{"formula": "LiCuS", "sg": "R3", "xc": "HSE", "total magnetic moment per atom [μB/atom]": 0.00}
{"formula": "orthorhombic copper germanate", "xc": "constrained RPA (on PBEsol's bands without spin)", "partially screened Coulomb interaction U of the frontier d bands (cRPA) [eV]": 3.4, "U/W (cRPA, frontier d bands)": 2.96, "ratio of the intersite electron-transfer energy cost to the hopping-induced orbital broadening": 2.70}
{"formula": "BaTbAgTe3", "sg": "Cmcm", "xc": "r²SCAN", "crystallographic density Dx [g cm⁻³]": 6.62, "decomposition energy (negative if stable) [meV atom⁻¹]": -29}
{"formula": "Li2Ni3RuO8", "sg": "R-3", "xc": "r2SCAN+U", "total magnetic moment per atom [μB/atom]": 0.29}
{"formula": "LaB3O6", "sg": "P1", "xc": "r²SCAN", "mean atomic volume [Å³ per atom]": 10.5, "expt.": "LaB3O6 (C2/c): volume = 10.60 Å³/atom (diffraction)"}
{"formula": "Er2Cr4O15", "sg": "P-3", "xc": "r2SCAN+U", "formation energy per atom [eV atom⁻¹]": -2.23}
{"formula": "RbSbAsF7", "sg": "P1", "xc": "r2SCAN+D3", "mean atomic volume [Å³ per atom]": 17.7}
{"formula": "TlCuMnS2", "sg": "Cccm", "xc": "r²SCAN", "crystallographic density Dx [g cm⁻³]": 6.25, "decomposition energy (negative if stable) [meV atom⁻¹]": 7, "cohesive energy per atom [eV atom⁻¹]": 3.69}
{"formula": "tin monoxide (SnO)", "sg": "P31c", "xc": "GGA-PBE", "formation energy per atom [eV atom⁻¹]": -1.20, "expt.": "SnO (P4/nmm): formation enthalpy = -285.8 kJ/mol (298 K, Barin thermochemical tables)"}
{"formula": "lithium aluminum hydride (LiAlH4)", "sg": "C222_1", "xc": "r²SCAN", "formation energy per atom [eV atom⁻¹]": -0.18, "expt.": "LiAlH4 (P21/c): formation enthalpy = -116.3 kJ/mol (298.15 K)"}
{"formula": "NaCrVO6", "sg": "C2", "xc": "r²SCAN", "crystallographic density Dx [g cm⁻³]": 2.63, "decomposition energy (negative if stable) [meV atom⁻¹]": 28, "cohesive energy per atom [eV atom⁻¹]": 5.05}
{"formula": "matlockite-type lead fluorobromide", "xc": "HSE", "calculated lowest direct bandgap [eV]": 3.50}
{"formula": "bismuth oxysulfide (Bi2O2S)", "sg": "Pnnm", "xc": "DD-r2SCANH with spin-orbit coupling", "bandgap difference (lowest direct − fundamental, DD-r2SCANH) [eV]": 0.39}
{"formula": "NaThFeH5", "sg": "Imm2", "xc": "HSE", "calculated lowest direct bandgap [eV]": 1.00}
{"formula": "LiMn6In2Ga2Sn2", "sg": "Amm2", "xc": "r²SCAN", "crystallographic density Dx [g cm⁻³]": 6.81, "decomposition energy (negative if stable) [meV atom⁻¹]": 39, "cohesive energy per atom [eV atom⁻¹]": 3.05, "density of states at the Fermi energy [per eV per atom]": 0.36}
{"formula": "LuCmO3", "sg": "R-3", "xc": "r²SCAN", "largest atomic magnetic moment [μB]": 6.32, "μ0M [T]": 0.00, "ferromagnetic stabilization energy relative to the lowest competing magnetic order [meV per magnetic atom]": -19}
{"formula": "TiCuAl2", "sg": "P4/mmm", "xc": "the RPA on formation and cohesion (on PBEsol's orbitals)", "remark": "from hcp Ti", "random-phase-approximation (RPA) formation energy [eV atom⁻¹]": -0.38}
{"formula": "K4CoO2I", "sg": "Immm", "xc": "r²SCAN", "formation energy per atom [eV atom⁻¹]": -1.22}
{"formula": "manganese orthotitanate (Mn2TiO4)", "sg": "P4_322", "xc": "r2SCAN+U", "formation energy per atom [eV atom⁻¹]": -2.59, "expt.": "formation enthalpy = -2.5911 eV/atom (tetragonal, 298 K)"}
{"formula": "U3As4", "sg": "R-3m", "xc": "GGA-PBE", "formation energy per atom [eV atom⁻¹]": -0.45, "expt.": "U3As4 (I-43d): formation enthalpy = -720 kJ/mol (298 K)"}
{"formula": "La3Pd4Ge4", "sg": "Immm", "xc": "r²SCAN", "elastic shear modulus [GPa]": 32, "Young's modulus E [GPa]": 86}
{"formula": "ErIr4B4", "sg": "P2/c", "xc": "GGA-PBE", "B0 [GPa]": 236}
{"formula": "CrNiAs", "sg": "P-62m", "case": "no spin", "xc": "GGA-PBE", "mean atomic volume [Å³ per atom]": 12.6, "expt.": "CrNiAs (P-62m): volume = 13.09 Å³/atom (diffraction)"}
{"formula": "CaMn2SnBi", "sg": "P3m1", "xc": "r²SCAN", "largest atomic magnetic moment [μB]": 4.24, "μ0M [T]": 0.03, "Fermi-level spin polarization magnitude [%]": 24, "ferromagnetic stabilization energy relative to the lowest competing magnetic order [meV per magnetic atom]": -57}